Computed values

With PBEsol, we obtain for orthorhombic VTi<sub>3</sub>O<sub>8</sub> (No. 21) (remark: doubtful) an average DOS within approximately ±0.4 eV of the Fermi level of 0.281 states/eV per atom and a spin polarization around the Fermi energy of 87.18 %.
Calculations on monoclinic NbNiO<sub>2</sub>F<sub>2</sub> (No. 15) with PBE+U yield a formation energy from the elements of -2.4 eV per atom.
With PET-MAD-S 1.6 (machine-learned potential), we obtain for tetragonal TiGe<sub>2</sub> (titanium digermanide) (No. 139) a formation energy from the elements of -0.2 eV per atom.
Calculations on Janus SnSSe (at 2 gigapascals) with PBE+D3(BJ) (remark: doubtful) yield a static dielectric constant κ of 20.
Calculations on monoclinic Al<sub>7</sub>P<sub>3</sub>As<sub>4</sub> (No. 5) (biaxially strained by -1% in the (001) plane) with PBE yield a maximum first-shell bond length around arsenic of 2.468 Å and a relative change in the (001) interplanar spacing of 0.772 %.
With HSE06, we obtain for MnCl2 (R-3m) (on the lattice of CoCl2) a net spin moment of 1.7 Bohr magnetons per atom.
Calculations on hexagonal WS<sub>2</sub> (tungsten disulfide) (No. 194) (+2.4% [11-20] uniaxial strain) with PBE+D3(BJ) yield a directionally averaged hole effective mass (harmonic mean) of 0.596 mₑ, a ΔE vs. the undeformed cell of 6.842 meV/atom and a uniaxial stress (+ tensile, − compressive) of 5.256 GPa. Measurements on WS2 (single layer, P63/mmc) find a hole mass of 0.4 m_e (monolayer, film, 110 K, ARPES).
With WC, we obtain for rhombohedral ordered Cu<sub>4</sub>Zn<sub>0.5</sub>Cd<sub>0.5</sub>O<sub>5</sub> (No. 166) an average DOS within approximately ±0.4 eV of the Fermi level of 0.700 states/eV per atom.
Calculations on monoclinic SnGe<sub>6</sub>SeTe<sub>6</sub> (No. 8) (+1.5% [100] uniaxial strain) with PBE yield a directionally averaged hole effective mass (harmonic mean) of 0.222 mₑ.
Calculations on an atomically thin sheet of CrBr<sub>3</sub> (chromium tribromide) (under an in-plane biaxial strain of +1.5%) with optB86b-vdW yield a conduction band minimum below the vacuum level of 4.9 eV.
Calculations on an atomically thin sheet of ordered HfVS<sub>1.5</sub>Se<sub>2.5</sub> with PBEsol yield a net spin moment of 0.2 Bohr magnetons per atom.
Calculations on orthorhombic SnZrPb<sub>2</sub>O<sub>6</sub> (No. 38) with PBEsol yield a directionally averaged hole effective mass (harmonic mean) of 0.638 mₑ.
Calculations on tetragonal CuO (cupric oxide) (No. 131) (under uniaxial strain of +2.4% in the [001] direction, other dimensions fixed) with LDA (remark: without LO-TO splitting) yield an ω<sub>max</sub>(Γ) of 522 cm-1. In experiments on unstrained CuO (monoclinic tenorite, C2/c), the highest zone-centre phonon is 633.5 cm⁻¹ (powder, in situ Raman).
With HSE06@PBE, we obtain for rhombohedral ordered In<sub>0.5</sub>Ga<sub>0.5</sub>AlSe<sub>3</sub> (No. 146) (+2.25% [0001]/[1-100] shear strain) a theoretical E<sub>g</sub> of 1.0 eV.
With PBEsol, we obtain for CuAu-type In<sub>0.5</sub>Ga<sub>0.5</sub>P (+0.75% [110] uniaxial strain) an average transverse strain of -0.246 %.
Calculations on NbWS3Te (P3m1) (-3% biaxial strain in the (0001) plane) with PBE+D3(BJ) yield an average DOS within approximately ±0.2 eV of the Fermi level of 0.309 states/eV per atom, a ΔE vs. the undeformed cell of 20.52 meV/atom and a mean in-plane stress σ<sub>∥</sub> (positive = tensile) of -6.648 GPa.